Computed values

SiC7 in P-43m; PET-MAD-S 1.6 (machine-learned potential); shear modulus (Hill average): 357.6 GPa; Young's modulus (Hill average): 806.6 GPa; elastic constant C11: 770.2 GPa; elastic constant C12: 156.8 GPa; elastic constant C44: 396.1 GPa; Poisson's ratio (Hill average): 0.128
chloromagnesite (MgCl$_2$); r2SCAN+D3(BJ)-ATM; volume: 22.3 Å³/atom; vs experimental value: volume = 21.88 Å³/atom (diffraction)
GeSi4C5 in I-4m2, +2.4% uniaxial strain along [110]; r2SCAN+D3(BJ); volume: 10.7 Å³/atom
Al$_2$PBi in R3m, using the Al$_2$PSb cell parameters; GGA-PBEsol; bulk modulus: 69 GPa
CuAu-I ordered InGaAs2 in P-4m2; r²SCAN; volume: 25.5 Å³/atom
IrIn in Pm-3m, (001) plane strained biaxially by +2%; GGA-PBE; density: 14.69 g/cm³; mean distance to the nearest neighbour: 2.827 Å; shortest distance from Ir to its first shell of neighbours: 2.827 Å; longest distance from Ir to its first shell of neighbours: 2.827 Å; strain normal to the (001) plane: -3.373 %
TiNb$_3$Al$_2$C$_2$ in P-3m1; GGA-PBEsol; density of states within about 0.4 eV of the Fermi level: 0.376 states/eV per atom
MnSnBi in Fmmm, (010) plane strained biaxially by -1.5%; WC; net moment: 1.00 μB/atom
ScAsSe$_2$Te, two-dimensional crystal; HSE06+D3(BJ); theoretical band gap: 0.61 eV
Pd4GeSi in P-6; PET-OMAD-S (machine-learned potential); lowest optical phonon at the zone centre (negative if imaginary): 60.37 cm⁻¹
Cs$_2$LiVO$_4$ in Cmc2$_1$, (001) plane strained biaxially by -1%; GGA-PBEsol; longest distance from Li to its first shell of neighbours: 2.048 Å; strain normal to the (001) plane: 0.563 %
Cd$_5$SeTe$_4$ in I-4, [110] axis strained by +4.5%, remaining dimensions unchanged; LDA; mean electron mass: 0.04 m_e